Crystal & Space group & Case & Theory & Remark & Result & observed \\
\hline
wolframite-type magnesium wolframate & P2/c & - & HSE06 & - & electronic permittivity 3.89 & - \\
sulfate of potash (K₂SO₄) & Pnma & - & rVV10 & without LO-TO splitting & top optical phonon 1087 cm-1 & highest zone-centre phonon = 1146 cm⁻¹ (powder, Raman) \\
zirconium tin carbide MAX phase & P6₃/mmc & - & SCAN & - & energy of formation -0.9 eV/atom & - \\
α-Mg3Bi2 & P-3m1 & - & r2SCAN, corrected for spin-orbit coupling & - & energy of formation -0.3 eV/atom & formation enthalpy = -155 kJ/mol (La2O3 type (D5_2), 298 K) \\
vanadium trichloride (VCl₃) & R3̄ & - & PET-OMATPES (a learned potential that was trained on r2SCAN), at its own relaxed structure and not DFT's & in space group P-1 & volume 25 Å³/atom & volume = 22.62 Å³/atom (diffraction) \\
dithallium tritelluride (Tl₂Te₃) & Cc & - & r2SCANh & - & lattice constant a 12.124 Å; lattice constant b 6.850 Å; lattice constant c 10.515 Å; cell angle β 122.69 degrees & - \\
hedenbergite (CaFeSi₂O₆) & - & - & HSE06 & - & spin moment of Fe 3.49 μB & - \\
B2 TmZn & - & - & vdW-DF-cx & - & lattice constant a 3.467 Å & a = 3.515 Å (CsCl type, X-ray powder diffraction) \\
iodine(I) chloride (ICl) & P2₁/c & - & PBE+D3 & - & energy of formation -0.2 eV/atom & formation enthalpy = -8.44 kcal/mol (α, 298 K) \\
stephanite (Ag₅SbS₄) & - & - & vdW-DF3-opt2 & - & volume 21 Å³/atom & volume = 20.80 Å³/atom (diffraction) \\
KAg₂PS₄ & I4̄2m & on the r2SCAN structure & GLLB-SC & - & calculated least direct gap 3.01 eV & - \\
chalcopyrite MgSiP2 & I-42d & - & MS2 & - & volume 21 Å³/atom & volume = 20.65 Å³/atom (diffraction) \\